Computed values

compound & symmetry & case & functional & remark & result & measured \\
\hline
ordered Sc0.5Al0.5N & C2/m & uniaxially strained by +2% along [100] & B3PW91 & - & calculated E_g (direct) 3.102 eV & - \\
rhombohedral Al4C3 & - & under uniaxial strain of +2.4% in the [11-20] direction, other dimensions fixed & DFT (r2SCAN) & - & mean nearest-neighbour distance 1.967 Å; d_min(Al–first shell) 1.918 Å; largest Al–ligand distance in the first coordination shell 2.203 Å & - \\
ordered Mg0.6Hg0.4Te & R3m & - & DFT (PBEsol) & - & hole effective mass m_h* harmonically averaged over directions 0.127 m0 & - \\
BaPtAuGe2 (barium platinum gold germanide) & I-4m2 & - & DFT (r2SCAN) & - & calculated band-gap energy 0.00 eV & - \\
intermetallic VAl2W3 & P4/mmm & - & DFT (PBEsol) & - & elastic constant C33 366.9 GPa; elastic constant C44 94.26 GPa; isotropic Poisson ratio (VRH) 0.358 & - \\
Ga6AsP3Sb2 & P1 & - & PBEsol+D3 & doubtful: it includes the strain energy of another functional's geometry & ΔE_f -0.26 eV atom⁻¹ & - \\
Li2PdH6 (lithium palladium hydride) & Fm-3m & - & MS1 & - & CBM effective mass 0.40 m0 & - \\
intermetallic TaNi5 & C2/m & - & MACE-MPA-0 (machine-learned potential) & without LO-TO splitting & highest phonon wavenumber at q = 0 (without LO–TO splitting) 227 cm-1 & - \\
LaScP2 (lanthanum scandium phosphide) & R-3m & - & LAK & - & calculated band-gap energy 0.00 eV & - \\
Zn4PbS4Te & R3m & keeping the CdZn4S4Te lattice & DFT (r2SCAN) & - & mean nearest-neighbour distance 2.368 Å; average nearest-neighbor distance at the 4-coordinate Pb site 2.751 Å & - \\
intermetallic ZrAgGa & I4mm & - & MACE-MPA-0 (machine-learned potential) & - & lowest optical-branch frequency at the BZ center (negative for an imaginary mode) 105.0 cm-1 & - \\
Sr2LaCu & P4mm & - & mBEEF & - & DOS within ~0.2 eV of E_F 1.151 states/eV per atom & - \\
AuLaSeTe & R-3m & - & DFT (PBEsol) & - & atomic volume 28.8 A^3/atom & - \\
Zn2ZrO4 (zinc zirconium oxide) & Fd-3m & - & vdW-DF3-opt2 & - & CBM effective mass 0.37 m0 & - \\
intermetallic Au2AgZn & P4/mmm & - & HISS & - & DOS within ~0.2 eV of E_F 0.233 states/eV per atom; average band velocity magnitude at E_F 12.43 10⁵ m/s & - \\
SrCaZn2Cl8 (strontium calcium zinc chloride) & I-4 & - & DFT (r2SCAN) & - & atomic volume 24.4 A^3/atom & - \\
Si2SnGe & Cc & -2% uniaxial strain along [001] & HSEsol & - & atomic volume 23.2 A^3/atom & - \\
intermetallic Co4AgRuAl4 & P2/m & - & DFT (PBEsol) & - & energy relative to the composition-weighted average of Co2AgAl2 and Co2RuAl2 in their R-3m forms 34.67 meV atom⁻¹; isotropic Poisson ratio (VRH) 0.333; aggregate compressional wave velocity V_P 5.859 km s⁻¹; v_t (polycrystal) 2.935 km s⁻¹; Debye temperature from elastic constants 418.1 K & - \\
intermetallic NiCu3 & C2/m & - & DFT (LDA) & - & magnetic moment per atom 0.00 μ_B/atom & - \\
Al3PBiSb & P3m1 & - & DFT (PBEsol) & - & bulk modulus B 55 GPa & - \\
Ti2RhPtGa2 & P-6m2 & - & SevenNet-l3i5 (machine-learned potential) & without LO-TO splitting & highest phonon wavenumber at q = 0 (without LO–TO splitting) 235 cm-1 & - \\
Sr2RuAlO6 (strontium ruthenium aluminum oxide) & Fm-3m & +0.5% (001) biaxial strain & DFT (PBEsol) & not the ground state; without LO-TO splitting & highest phonon wavenumber at q = 0 (without LO–TO splitting) 798 cm-1 & - \\
PdRh2Zn & I-4m2 & - & hybrid DFT (HSE06) & - & calculated band-gap energy 0.00 eV & - \\
Al3Ga5N6As2 & P3m1 & - & MACE-MPA-0 (machine-learned potential) & - & Hill-averaged shear modulus G_H 48.53 GPa; modulus of elasticity (Hill average) 126.8 GPa; elastic constant C11 174.8 GPa; elastic constant C12 66.80 GPa; elastic constant C13 76.42 GPa; elastic constant C33 192.6 GPa & - \\
C54 TiGe2 & Fddd & - & LAK & doubtful: it includes the strain energy of another functional's geometry & ΔE_f -0.26 eV atom⁻¹ & - \\
LaHfAs2 (lanthanum hafnium arsenide) & R-3m & - & DFT (PBEsol) & - & Debye temperature from elastic constants 300.5 K & - \\
intermetallic Hf2WAu & P4/mmm & - & DFT (PBEsol) & - & bulk modulus B 171 GPa & - \\
intermetallic HfZr2Pd & P4/mmm & - & DFT (r2SCAN) & - & lowest optical-branch frequency at the BZ center (negative for an imaginary mode) 90.57 cm-1 & - \\
intermetallic Mn2FeSn & F-43m & - & PBEsol+DMFT & - & largest lasting magnetic moment of any d shell in the paramagnetic regime 3.469 Bohr magnetons; largest instantaneous d-shell moment m_inst 3.640 Bohr magnetons & - \\
LaLuO3 & Pnma & -1% uniaxial strain along [100] & DFT (PBEsol) & - & calculated E_g (direct) 4.097 eV & LaLuO3 (Pnma): optical gap = 5.6 eV (at an unstated temperature, on a single crystal) \\
Zn3Se2Te & Imm2 & - & hybrid DFT (HSE06) & - & density ρ 5.330 g/cm^3; mean nearest-neighbour distance 2.498 Å; cell length a 4.142 Å; lattice constant b 12.41 Å; unit-cell edge length c 5.838 Å; average nearest-neighbor distance at the 4-coordinate Zn site 2.535 Å & - \\
Sc2Fe2Al & Immm & - & DFT (PBEsol) & - & atomic volume 15.6 A^3/atom & - \\